Computed values

PET-OMAD-S (machine-learned potential) run on HfTi3Si4 (hafnium titanium silicide) in Pm, monoclinic, +1.5% biaxial strain in the (001) plane finished: volume = 15 Å³/atom
rev-vdW-DF2 run on ZnSnS2 in P4mm finished: volume = 22 Å³/atom
PBE run on AuPdGa2 intermetallic in Fm-3m, cubic finished: volume = 16 Å³/atom
PBEsol run on PdNiGe2 (palladium nickel germanide) in Pmn21, orthorhombic, -3.6% biaxial strain in the (001) plane finished: volume = 14 Å³/atom
PBE run on NdCo4Al8 intermetallic in I4/mmm, tetragonal finished: volume = 15 Å³/atom
r2SCAN run on hexagonal Na3Sb in P63/mmc, hexagonal finished: volume = 29 Å³/atom; vs experiment: volume = 29.48 Å³/atom (diffraction)
PBEsol run on LaHfNO2 in Pmma, orthorhombic finished: volume = 14 Å³/atom
PBEsol run on MgZn7Te8 (magnesium zinc telluride) in Pm, monoclinic, +1.6% uniaxial strain along [100] finished: volume = 29 Å³/atom
MACE-MPA-0 (machine-learned potential) run on NaLaZr2O6 (sodium lanthanum zirconium oxide) in Fm-3m, cubic finished: volume = 14 Å³/atom
PBE run on ScCu2GaO4 (scandium copper gallium oxide) in P-3m1, trigonal, -3% biaxial strain in the (0001) plane finished: volume = 12 Å³/atom
MACE-MPA-0 (machine-learned potential) run on GaAlP2 (gallium aluminum phosphide) in Pmc21, orthorhombic finished: volume = 21 Å³/atom
Tersoff (force field) run on CSi5 in P-6m2, hexagonal finished: volume = 16 Å³/atom
PET-MAD-S 1.6 (machine-learned potential) run on NaLiNb2O6 (sodium lithium niobium oxide) in R3, rhombohedral, +3.6% biaxial strain in the (0001) plane finished: volume = 12 Å³/atom
rigid-ion Morse (force field) run on GeSiO4 in Fmmm, orthorhombic finished: volume = 20 Å³/atom
PBE run on TiSiC2 in P3m1, +1.2% biaxial strain in the (0001) plane finished: volume = 12 Å³/atom
PBE+D3(BJ) run on GeSSe in P-3m1 finished: volume = 21 Å³/atom